With GFN1-xTB (tight binding), we obtain for SiC in P-6m2 (+0.5% uniaxial strain along [11-20]) a calculated direct band gap of 2.273 eV. Measurements on unstrained SiC (cubic, F-43m) find a smallest direct gap of 6.0 eV (300 K).

With HSE06, we obtain for trigonal LaPtBiO6 in P312, No. 149 a calculated direct band gap of 3.445 eV and a hole eff. mass (directional harmonic avg.) of 2.022 mₑ.

Calculations on wurtzite CdS in P63mc (+2% uniaxial strain along [0001], other dimensions held) with vdW-DF3-opt1 yield a calculated direct band gap of 0.903 eV. As measured, unstrained CdS (wurtzite, P63mc) has a band gap of 2.53 eV (300 K).

With LDA, we obtain for orthorhombic Mg2CdO3 in Immm, No. 71 a calculated direct band gap of 2.527 eV.

Calculations on trigonal MgCd2Zn3Se6 in P3m1, No. 156 (on the lattice of MgCd2Zn3S6) with HSE06 yield a calculated direct band gap of 2.171 eV.

With DD-r2SCANH+SOC, we obtain for InS in C2/m a calculated direct band gap of 1.949 eV. As measured, InS (β, orthorhombic) has a smallest direct gap of 2.58 eV.

Calculations on orthorhombic RuGa2 in Fddd, No. 70 (at 6 GPa) with GGA-PBEsol yield a calculated direct band gap of 1.031 eV.

With B1WC, we obtain for delafossite AgAlO2 in R-3m, No. 166 (+2.4% biaxial strain in the (10-10) plane) a calculated direct band gap of 4.127 eV, a total energy per atom referenced to zero strain of 15.95 meV atom⁻¹ and a mean in-plane stress (negative in compression) of 9.724 GPa.

With GW (G0W0 from PBE), we obtain for LaAuSO2 in P21 (-1.2% biaxial strain in the (001) plane) a calculated direct band gap of 2.823 eV.

Calculations on tetragonal Li2RaGeSe4 in I-42m, No. 121 (-1.6% biaxial strain in the (001) plane) with r2SCAN+D3(BJ)-ATM yield a calculated direct band gap of 1.857 eV.

With r2SCANh, we obtain for AlN (+1.5% shear strain between [1-100] and [11-20]) a calculated direct band gap of 5.645 eV. Experiment gives unstrained AlN (hexagonal, P63mc) a band gap of 6.28 eV (0 K).

With DD-RSH-CAM, we obtain for monoclinic Sr2Pb4Te5S in C2/m, No. 12 a calculated direct band gap of 1.743 eV.

With HSE06, we obtain for GaAl5SbAs5 in P3m1 a calculated direct band gap of 0.929 eV.

Calculations on tetragonal Li2TlAsO4 in I-42m, No. 121 with HSE06 yield a calculated direct band gap of 4.127 eV and a hole eff. mass (directional harmonic avg.) of 1.082 mₑ.

With HSE06, we obtain for tetragonal GaAl2N3 in I4/mmm, No. 139 a calculated direct band gap of 4.975 eV. In experiments on GaAl2N3 (alloy, P63mc), the band gap is 4.87 eV (film, optical transmittance and reflectance).

With HSE12, we obtain for tetragonal AgGaSe2 in P-4m2, No. 115 (+0.8% uniaxial strain along [110]) a calculated direct band gap of 1.242 eV. Experimentally, unstrained AgGaSe2 (I-42d) has a band gap of 1.83 eV.

Calculations on orthorhombic Cs2SnBrCl3I2 in Fmm2, No. 42 (+3% biaxial strain in the (100) plane) with HSE06 yield a calculated direct band gap of 1.878 eV.

With evGW@r2SCAN, we obtain for monoclinic ScInAl2N4 in C2/m, No. 12 (+1.6% biaxial strain in the (100) plane, other dimensions held) a calculated direct band gap of 3.937 eV.

Calculations on rhombohedral Ga3VO7 in R3m, No. 160 (-1% biaxial strain in the (11-20) plane) with mTASK yield a calculated direct band gap of 4.302 eV.

Calculations on MgHfN2 in I41/amd with WC yield a calculated direct band gap of 0.687 eV.

With HSE06, we obtain for HfAuGa in F-43m a calculated direct band gap of 1.323 eV, a VRH shear modulus G of 62.31 GPa, an isotropic Young's modulus in the Voigt–Reuss–Hill (VRH) scheme of 162.2 GPa, a C11 of 191.9 GPa, a C12 of 108.4 GPa and a C44 of 81.50 GPa.

With HSE06, we obtain for trigonal La2S3 in P-3m1, No. 164 a calculated direct band gap of 3.185 eV. In experiments on La2S3 (γ, Th3P4-defect structure, I-43d), the optical gap is 2.9 eV.

Calculations on monoclinic Mg3Nb2O8 in C2/m, No. 12 (-3% uniaxial strain along [001]) with r²SCAN yield a calculated direct band gap of 4.893 eV.

Calculations on orthorhombic ordered In0.75Ga0.25P in Amm2, No. 38 (on the lattice of In3GaAs4) with r2SCANh yield a calculated direct band gap of 0.921 eV. As measured, In0.75Ga0.25P (P63mc) has a band gap of 1.6 eV (nanostructure, 10 K, photoluminescence assigned to band-to-band emission).

Calculations on HP-clinoenstatite MgSiO3 (-0.75% biaxial strain in the (001) plane) with r²SCAN yield a calculated direct band gap of 5.731 eV. As measured, unstrained MgSiO3 (enstatite, Pbca) has a band gap of 8.8 eV (300 K, normal-incidence specular reflectance).

With HSE06, we obtain for rhombohedral BaCa2SeO6 in R-3, No. 148 (-2% biaxial strain in the (0001) plane) a calculated direct band gap of 5.085 eV, a total energy per atom referenced to zero strain of 9.048 meV atom⁻¹ and a mean in-plane stress (negative in compression) of -5.285 GPa.

Calculations on monoclinic BaTeO3 in P21/m, No. 11 with r²SCAN yield a calculated direct band gap of 3.156 eV. Experiment gives it a smallest direct gap of 3.8 eV (powder, diffuse reflectance).

Calculations on Ga5Al3TeSe7 in P3m1 (-1.5% biaxial strain in the (0001) plane) with HISS+SOC yield a calculated direct band gap of 1.377 eV.

Calculations on orthorhombic Ga2SeTe2 in Imm2, No. 44 (at 2 GPa) with r²SCAN yield a calculated direct band gap of 1.472 eV. As measured, Ga2SeTe2 (defect zincblende with ordered vacancy planes, F-43m) at ambient pressure has a band gap of 1.22 eV (optical transmission and reflectance).

Calculations on monoclinic Sc2InAlN4 in P2/m, No. 10 (+2.4% uniaxial strain along [100]) with DD-RSH-CAM yield a calculated direct band gap of 3.003 eV.

With HSE06, we obtain for cubic Be3CdTe4 in P-43m, No. 215 a calculated direct band gap of 2.617 eV.

Calculations on monoclinic ordered In0.25Ga0.75Sb in Cm, No. 8 with HSE06 yield a calculated direct band gap of 0.374 eV and a hole eff. mass (directional harmonic avg.) of 0.064 mₑ. Experimentally, In0.25Ga0.75Sb (alloy, F-43m) has a band gap of 0.5 eV (polycrystal, 300 K, electrical and optical).